Calculated properties

Task: estimate the PBEsol result for Pt3Al (Fm-3m) (remark: without LO-TO splitting).
Answer: highest zone-center phonon 211 cm-1

Task: estimate the PBEsol result for Cd5OTe4 (I-4m2) (remark: without LO-TO splitting).
Answer: highest zone-center phonon 282 cm-1

Q: What does r2SCAN give for Ag2SrBaS2Se (Cm) (under 2 GPa) (remark: without LO-TO splitting)?
A: The highest zone-center phonon is 266 cm-1.

Q: What does PBEsol give for Sn7S5Se2 (R-3m) (remark: without LO-TO splitting)?
A: The highest zone-center phonon is 224 cm-1.

Task: estimate the r2SCAN result for Hg3MgSeTe3 (R3m) ((0001) plane strained biaxially by +1.6%, remaining dimensions unchanged) (remark: without LO-TO splitting).
Answer: highest zone-center phonon 246 cm-1

Task: estimate the SevenNet-0 (machine-learned potential) result for Al2Cu2IrPtTi2 (P-4m2) (remark: doubtful: it relaxed to a cell whose proportions differ from the given one's by over 8%; without LO-TO splitting).
Answer: highest zone-center phonon 265 cm-1

Q: What does r²SCAN+D3(BJ) give for AlGaInYN4 (Pm) (remark: without LO-TO splitting)?
A: The highest zone-center phonon is 733 cm-1.

Task: estimate the PBEsol result for Be2Cs2PAs (P-6m2) (remark: without LO-TO splitting).
Answer: highest zone-center phonon 566 cm-1

Task: estimate the PBEsol result for Al3InP3As (Pm) (lattice fixed to that of GaAl3P3As) (remark: without LO-TO splitting).
Answer: highest zone-center phonon 468 cm-1

In experiments on InAgSe2 (I-42d), the highest zone-centre phonon is 219 cm⁻¹ (single crystal, polarised far-infrared reflectivity at room temperature).
Task: estimate the PET-OMAD-S (machine-learned potential) result for InAgSe2 (R-3m) (remark: without LO-TO splitting).
Answer: highest zone-center phonon 158 cm-1

Q: What does PBEsol give for NaCeOsH6 (F-43m) (at 8 GPa) (remark: without LO-TO splitting)?
A: The highest zone-center phonon is 1896 cm-1.

Task: estimate the HSE06 result for VTiSi (P4/nmm) (+1% axial strain in the [100] direction) (remark: without LO-TO splitting).
Answer: highest zone-center phonon 419 cm-1